DFT results

compound  symmetry  system  method  result  experiment
AlB2-type TiB2  P6/mmm  -  MS0  electronic DOS in a window of about ±0.4 eV centered on the Fermi energy 0.136 states/eV per atom  -
ordered Zn0.25Hg0.75Te0.25Se0.75  Cm  -  rSCAN  calculated band gap 0.00 eV  -
Sc2RbCl7  Cmmm  under biaxial strain of -1.5% in the (001) plane  evGW@r²SCAN  calculated band gap 6.47 eV  -
GaZnLa  Imm2  -  BLYP  electronic DOS in a window of about ±0.2 eV centered on the Fermi energy 0.556 states/eV per atom  -
YAlIn2N4  P-42m  -  TM  directionally averaged hole effective mass (harmonic mean) 1.109 m0  -
MgBaS2  Pnma  -  r²SCAN  lattice parameter along the a axis 7.246 Å; b 4.139 Å; c-axis length 14.09 Å; mass density 3.549 g cm⁻³; average distance from each atom to its closest neighbor 2.627 Å  -
Ga2CaAs2  R-3m  -  PET-OMAD-S (machine-learned potential)  bulk modulus B0 58 GPa  -
2H-tungsten diselenide  -  under biaxial strain of +3% in the (0001) plane  rVV10  volume 22.5 Å³/atom  unstrained WSe2 (P63/mmc): volume 20.15 Å³/atom (diffraction)